- zinc telluride, (001)-plane biaxial strain: +1.5%, cell clamped out of plane: HSE06 computed minimum direct band gap 1.791 eV [experimental value: unstrained ZnTe (cubic, F-43m): band gap = 2.2 eV (298 K)]
- SnGeSi6 in P-42m, at 6 GPa: PBE (remark: doubtful: the gap is so narrow that the bands may be crossed or inverted) computed minimum direct band gap 0.020 eV
- zinc-blende copper(I) bromide, (111)-plane biaxial strain: +2%, cell clamped out of plane: HSEsol computed minimum direct band gap 1.973 eV [experimental value: unstrained CuBr (zinc blende, F-43m): band gap = 3.07 eV (0 K, direct)]
- Pb2ScTe3F in I4mm, at 3 GPa: r2SCAN computed minimum direct band gap 0.854 eV
- monoclinic ZrO2 in P21/c, +3% biaxial strain in the (001) plane: PBE computed minimum direct band gap 3.606 eV [experimental value: unstrained ZrO2 (monoclinic, P21/c): smallest direct gap = 5.3 eV (electron energy loss spectroscopy)]
- Ba2TiZrO6 in Fm-3m: PBE computed minimum direct band gap 2.378 eV
- RbAuSe in Cmcm, orthorhombic: HSE06@PBE computed minimum direct band gap 2.898 eV
- TiSnS4 in P-3m1, trigonal, +2.4% (0001) biaxial strain: LDA (remark: doubtful: the gap is so narrow that the bands may be crossed or inverted) computed minimum direct band gap 0.242 eV
- Rb2Pd3Se4 in Fddd, orthorhombic: r2SCAN computed minimum direct band gap 1.237 eV
- BaPbO2 in Pma2, orthorhombic: HSE06@PBE computed minimum direct band gap 2.552 eV
- γ-tin nitride, at 6 GPa: LDA computed minimum direct band gap 1.296 eV [experimental value: Sn3N4 (γ, spinel, Fd-3m) at ambient pressure: band gap = 1.55 eV]
- HfMoO5 in C2/m, monoclinic, -0.8% axial strain in the [100] direction: HSE06@PBE computed minimum direct band gap 3.647 eV
- InGaAlP3 in P3m1, trigonal: HSE06@PBE computed minimum direct band gap 1.779 eV
- WSSe in R3m: r²SCAN+rVV10 computed minimum direct band gap 1.910 eV [experimental value: WSSe (alloy, P63/mmc): optical gap = 1.77 eV (1 layer, micro-photoluminescence peak)]
- zinc tantalate in P42/mnm, tetragonal: HSE06 computed minimum direct band gap 4.439 eV [experimental value: ZnTa2O6 (Pbcn): band gap = 4.36 eV]
- ZrGeSi2O8 in P3, at 8 GPa: PBEsol computed minimum direct band gap 4.834 eV
- Rb3HI2 in P4/mmm: HSE06@PBE computed minimum direct band gap 4.245 eV
- rock-salt thallium bromide: HSE06@PBE computed minimum direct band gap 2.516 eV [experimental value: TlBr (Pm-3m): smallest direct gap = 3.02 eV]
- ScInN2 in P4/mmm, tetragonal: PBE0 computed minimum direct band gap 2.441 eV
- Hf3Ge3N8 in Imm2, orthorhombic: HSEsol computed minimum direct band gap 2.123 eV
- cubic boron antimonide: GW (G0W0 from PBEsol) computed minimum direct band gap 3.309 eV
- NaLiNb2O6 in R3, rhombohedral: HSE06@PBE computed minimum direct band gap 5.110 eV
- magnesium germanium nitride in P3m1, trigonal: r2SCAN computed minimum direct band gap 0.445 eV [experimental value: MgGeN2 (Pna21): band gap = 4.28 eV (film, optical transmittance)]
- YSc2InN4 in I-4m2, tetragonal, -3% axial strain in the [110] direction: GW (G0W0 from PBE) computed minimum direct band gap 1.377 eV